DFT results

Q: What does r2SCAN with the gap of HSE06, with independent particles give for tausonite (strontium titanium trioxide)?
A: The largest principal value of the long-wavelength refractive index n_∞ is 2.23 and the WDD single-effective-oscillator energy E_o is 7.2 eV.

Q: What does r2SCAN+rVV10 give for RbSb5S8 [Cm, no. 8]?
A: The density ρ is 4.21 g/cm3, the signed distance to the hull of all other phases (positive above) is 56 meV/atom and the cohesive energy of the solid is 3.25 eV/atom.

Q: What does r²SCAN give for the (110) surface of Fe5Ni [Cmmm, no. 65]?
A: The specific surface energy is 2.60 J/m².

Q: What does r²SCAN give for ScNiBC [P4/nmm, no. 129]?
A: The ratio of the second-largest to the largest principal plasma energy is 0.77, the solar absorptance of a flat surface is 49 %, the daylight transmittance at a film thickness of 10 nm is 25 %, the localized surface plasmon resonance quality factor −ε_1/ε_2 at 633 nm is 0.00, the reflectivity at 633 nm is 49 % and the polarization contrast in reflectance at 633 nm is 8 points.

Task: estimate the r²SCAN result for the (100) surface of Ca3Ga2Hf2SiO12 [I41/acd, no. 142] (remark: may be polar).
Answer: specific surface energy 1.66 J/m²

Q: What does perturbation theory (r2SCAN) give for Si2TeS2 [Cc, no. 9]?
A: The AMSET input high-frequency relative permittivity is 6.0.

Task: estimate the HSE result for ZnIn2SnO6 [R3].
Answer: atomic volume 12.0 Å³ per atom

Task: estimate the r²SCAN result for Sc6S5 [C2/m, no. 12].
Answer: electrical resistivity due to phonon scattering at 300 K along the least resistive direction 61.50 μΩ cm

Q: What does strained cells' stresses (r2SCAN) give for chalcopyrite zinc germanium diarsenide?
A: The longitudinal modulus used as AMSET input is 129 GPa.

Task: estimate the r²SCAN result for the (101) surface of Ca3Ta2O8 [I41/a, no. 88].
Answer: specific surface energy 0.96 J/m²

Task: estimate the r²SCAN result for the (10-10) surface of Ca2Pd6As3 [P-62m, no. 189].
Answer: WF 3.86 eV

Q: What does r²SCAN give for α-quartz beryllium difluoride?
A: The atomic volume is 10.9 Å³ per atom.
In experiments on it, the volume is 11.21 Å³/atom (100 K, diffraction).